{"formula": "Ga3ScAl2N6", "sg": "P31m", "case": "neutral N vacancy (next to 3 Ga and 1 Sc), 36-atom cell", "xc": "GGA-PBE", "largest local magnetic moment (spin contribution) [μB]": 0.177}
{"formula": "Li4Zn4As3P", "sg": "P-43m, #215", "xc": "r²SCAN", "harmonic average of the effective mass of holes over crystal directions [m0]": 0.190}
{"formula": "Ti2WSSe5", "case": "2D sheet", "xc": "r²SCAN", "mixing energy relative to isostructural Ti3SSe5 and W3SSe5 sheets [meV atom⁻¹]": 45.91}
{"formula": "tetragonal BaTiO3", "sg": "P4mm", "measured": "band gap 3.3 eV (perovskite, approximate)", "xc": "GGA-PBEsol", "computed band gap [eV]": 1.8}
{"formula": "VW2Si6", "sg": "Fmmm, #69", "case": "(001) surface plane, film 20.4 angstroms in thickness", "xc": "WC", "remark": "doubtful: it includes the strain energy of another functional's geometry", "γ_surf [J m-2]": 2.6}
{"formula": "Na8SeS3", "sg": "Pm-3m, #221", "xc": "GGA-PBEsol", "incompressibility [GPa]": 29}
{"formula": "Ta2Nb2CN3", "sg": "P3m1, #156", "case": "point defect Bi_Nb (next to 6 N), dopant: Bi, 25%", "xc": "vdW-DF", "DOS within ~0.4 eV of EF [states/eV per atom]": 0.422}
{"formula": "Al4As2PSb", "sg": "Pm, #6", "xc": "PET-OMAD-S (machine-learned potential)", "G_VRH [GPa]": 34.48, "Young's modulus (Voigt–Reuss–Hill average) [GPa]": 87.99, "highest Gamma-point phonon wavenumber of the calculated cell [cm⁻¹]": 396.8, "ΔH_mix relative to Al4As3Sb (Pmm2) and Al4P3Sb (Pmm2) [meV atom⁻¹]": 3.509}
{"formula": "Cd2TeSe", "sg": "P-4m2, #115", "case": "point defect V_Te (q = 0), 32-atom cell, μi = μi(pure element)", "xc": "GGA-PBE", "formation energy E_f [eV]": 2.2}
{"formula": "SiP2O7", "sg": "P21/c, #14", "measured": "SiP2O7 (P63): volume 11.48 Å³/atom (diffraction)", "xc": "GGA-PBEsol", "atomic volume [Å^3/atom]": 9}
{"formula": "Ca3NAs", "sg": "Pnma", "case": "(001) surface, 6.7 Å film", "xc": "GGA-PBE", "IP [eV]": 1.4}
{"formula": "PtS2", "sg": "P-3m1, #164", "case": "2D sheet, 1L", "xc": "LDA", "remark": "doubtful: it includes the strain energy of another functional's geometry", "E_f [eV atom⁻¹]": -0.5}
{"formula": "KMgP", "sg": "P4/nmm", "case": "neutral K vacancy, 24-atom cell, from the pure elements", "xc": "SevenNet-l3i5 (machine-learned potential)", "formation energy E_f [eV]": 1.2}
{"formula": "β-Ga2O3", "measured": "band gap 4.8 eV", "xc": "PBE0@PBE", "computed maximum bandgap in the neighbourhood of the Fermi energy [eV]": 4.771, "computed electronic gap between occupied and empty levels [eV]": 4.771}
{"formula": "Ga2AsBi", "sg": "R3m", "case": "neutral Ga vacancy (next to 1 As and 3 Bi), 28-atom cell, from the pure elements", "xc": "PET-MAD-S 1.6 (machine-learned potential)", "formation energy E_f [eV]": 1.0}
{"formula": "CdSnMoO6", "sg": "P312, #149", "xc": "GGA-PBE", "E_f [eV atom⁻¹]": -1.6}